Crystal & Space group & Case & Functional & Remark & Volume per atom [Å3/atom] & experimental value \\
\hline
cubic YPd$_{3}$B (yttrium palladium boride) & Pm$\bar{3}$m & - & DFT-PBEsol & - & 15.4 & - \\
trigonal ZnS (zinc sulfide) & P3m1 & - & DFT (r2SCAN) & - & 19.5 & ZnS (16-layer polytype, P63mc): volume 19.78 Å³/atom (diffraction) \\
trigonal WMoS$_{2}$Se$_{2}$ & P$\bar{3}$m1 & [1$\bar{1}$00] axis strained uniaxially by -0.5% & PBE+D3(BJ) & - & 18.5 & - \\
MgCd3Zn3O7 & Cm & - & DFT-PBE & - & 14.1 & - \\
InGa2AsSb2 & I-4m2 & - & PET-MAD-S 1.6 (machine-learned potential) & - & 28.7 & - \\
Sr2ZrOsO6 & P4/mmm & - & MACE-MPA-0 (machine-learned potential) & - & 13.8 & - \\
8H-SiC & - & under biaxial strain of +0.8% in the (0001) plane & GFN1-xTB (tight binding) & - & 11.4 & unstrained SiC (8-layer polytype, P63mc): volume 10.34 Å³/atom (diffraction) \\
beta-K2SO4-type Ba$_{2}$SiO$_{4}$ & - & pressurized to 1.5 GPa & PET-OMAD-S (machine-learned potential) & - & 15.4 & Ba2SiO4 (Pnma) at ambient pressure: volume 15.84 Å³/atom (diffraction) \\
body-centered cubic Mo & - & under biaxial strain of +0.75% in the (001) plane & EAM (force field) & - & 15.8 & unstrained Mo (Im-3m): volume 15.58 Å³/atom (diffraction) \\
rhombohedral Bi$_{2}$Se$_{3}$ & - & under biaxial strain of +0.8% in the (0001) plane & GFN1-xTB (tight binding) & - & 25.8 & unstrained Bi2Se3 (R-3m): volume 28.38 Å³/atom (diffraction) \\
trigonal LaTiO$_{3}$ (lanthanum titanium oxide) & P3m1 & - & SevenNet-l3i5 (machine-learned potential) & doubtful: it relaxed to a cell whose proportions differ from the given one's by over 8% & 13.9 & LaTiO3 (Pm-3m): volume 12.05 Å³/atom (diffraction) \\
tetragonal Pb$_{2}$SnTiO$_{6}$ (lead tin titanium oxide) & P4mm & initial space group Cm & MACE-MPA-0 (machine-learned potential) & - & 13.8 & - \\
rhombohedral InBSb$_{2}$ & R3m & - & DFT (LDA) & - & 25.1 & - \\
tetragonal Cs$_{2}$Sn$_{2}$Cl$_{3}$Br$_{3}$ & P4mm & under biaxial strain of +1.6% in the (110) plane & DFT-PBEsol & - & 37.0 & - \\
Ga2AlPAs2 & I-4m2 & +1% biaxial strain in the (001) plane & DFT-PBE & - & 22.9 & - \\
monoclinic AgSbS$_{2}$ & C2/c & [001] axis strained uniaxially by -0.75% & MACE-MPA-0 (machine-learned potential) & - & 24.7 & unstrained AgSbS2 (C2/c): volume 23.17 Å³/atom (diffraction) \\
monoclinic PdSeS & P2$_{1}$/c & [001] axis strained uniaxially by -1% & rVV10 & - & 21.2 & - \\
rhombohedral ZrRuN$_{2}$ (zirconium ruthenium nitride) & R$\bar{3}$m & pressurized to 10 GPa & DFT (r2SCAN) & - & 10.3 & - \\
orthorhombic InAl$_{2}$Sb$_{3}$ (indium aluminum antimonide) & Imm2 & - & MACE-MPA-0+D3(BJ) (machine-learned potential) & - & 30.6 & - \\
HfW2Mo3N6 & P-3m1 & +1.5% biaxial strain in the (11-20) plane & PET-OMAD-S (machine-learned potential) & - & 10.3 & - \\
HfZrSe4 & I-4m2 & - & PET-OMat-S (machine-learned potential) & - & 27.1 & - \\
Zr2Mo2C3Si & P63mc & +1.5% uniaxial strain along [1-100] & PET-MAD-S 1.6 (machine-learned potential) & - & 13.0 & - \\
rock-salt CrN & Fm$\bar{3}$m & - & DFT-PBE & not the ground state & 8.9 & volume 8.92 Å³/atom (diffraction) \\
tetragonal In$_{2}$PAs & P$\bar{4}$m2 & - & r2SCAN+D3(BJ) & - & 26.7 & - \\
trigonal In$_{2}$NP & P3m1 & under biaxial strain of +1.6% in the (10$\bar{1}$0) plane & PET-OMat-S (machine-learned potential) & - & 21.4 & - \\
rhombohedral InGaO$_{3}$ (indium gallium oxide) & R3c & - & MACE-MPA-0 (machine-learned potential) & - & 11.4 & InGaO3 (P63/mmc): volume 11.42 Å³/atom (diffraction) \\
tetragonal Cs$_{2}$CrCl$_{4}$ (cesium chromium chloride) & I4/mmm & - & SevenNet-l3i5 (machine-learned potential) & - & 32.5 & - \\
α-NaVO$_{3}$ & - & - & DFT-PBE & - & 14.9 & NaVO3 (Cc): volume 13.74 Å³/atom (diffraction) \\
rhombohedral Sb$_{2}$S$_{3}$ & R$\bar{3}$m & - & PBE+D3(BJ) & - & 23.6 & Sb2S3 (Pnma): volume 24.37 Å³/atom (diffraction) \\
orthorhombic HfNb$_{3}$O$_{8}$ (hafnium niobium oxide) & Immm & under biaxial strain of -0.8% in the (001) plane & MACE-MPA-0 (machine-learned potential) & - & 12.3 & - \\
HfVN2 & P-6m2 & - & DFT-PBEsol & - & 10.0 & - \\
rhombohedral Mg$_{2}$SnSiO$_{6}$ & R3 & [0001] axis strained uniaxially by +3.6% & MACE-MPA-0+D3(BJ) (machine-learned potential) & - & 10.4 & - \\